First-principles data

Q: What does anisotropic Eliashberg theory in r2SCAN give for 1H-CaAlSi?
A: The r2SCAN superconducting critical temperature from the anisotropic Eliashberg equations is 5.5 K.
As measured, it has a superconducting temperature of 6.5 K (by susceptibility, resistivity and heat capacity, on a single crystal).

Task: estimate the anisotropic Eliashberg theory in r2SCAN result for Ti5O [C2/c].
Answer: r2SCAN superconducting critical temperature from the anisotropic Eliashberg equations 1.2 K

Q: What does anisotropic Eliashberg theory in r2SCAN give for ordered Sr0.5Ca0.5Al2 [F-43m, no. 216]?
A: The r2SCAN superconducting critical temperature from the anisotropic Eliashberg equations is 0.4 K.

Q: What does anisotropic Eliashberg theory in r2SCAN give for N4 Sc2 Zr3 [C2/m, no. 12]?
A: The r2SCAN superconducting critical temperature from the anisotropic Eliashberg equations is 3.0 K.

Q: What does anisotropic Eliashberg theory in r2SCAN give for La12Co5Ru [C2/m]?
A: The r2SCAN superconducting critical temperature from the anisotropic Eliashberg equations is 5.6 K.

Q: What does anisotropic Eliashberg theory in r2SCAN give for Cs2Th3Te6 [C2/m]?
A: The r2SCAN superconducting critical temperature from the anisotropic Eliashberg equations is 3.1 K.

Q: What does anisotropic Eliashberg theory in r2SCAN give for Al1 N2 Zr4 [Cmcm, no. 63]?
A: The r2SCAN superconducting critical temperature from the anisotropic Eliashberg equations is 0.6 K.

Task: estimate the anisotropic Eliashberg theory in r2SCAN result for Cu8 Ga1 [I4/mmm, no. 139].
Answer: r2SCAN superconducting critical temperature from the anisotropic Eliashberg equations 0.0 K

Task: estimate the anisotropic Eliashberg theory in r2SCAN result for Ti1 W7 [P4/mmm, no. 123].
Answer: r2SCAN superconducting critical temperature from the anisotropic Eliashberg equations 0.0 K

Q: What does anisotropic Eliashberg theory in r2SCAN give for C3 N4 Zr8 [R-3m, no. 166]?
A: The r2SCAN superconducting critical temperature from the anisotropic Eliashberg equations is 0.0 K.

Task: estimate the anisotropic Eliashberg theory in r2SCAN result for Zr3Co3Al [Cmcm].
Answer: r2SCAN superconducting critical temperature from the anisotropic Eliashberg equations 0.9 K

Task: estimate the anisotropic Eliashberg theory in r2SCAN result for MAX-phase Zr2InN.
Answer: r2SCAN superconducting critical temperature from the anisotropic Eliashberg equations 0.5 K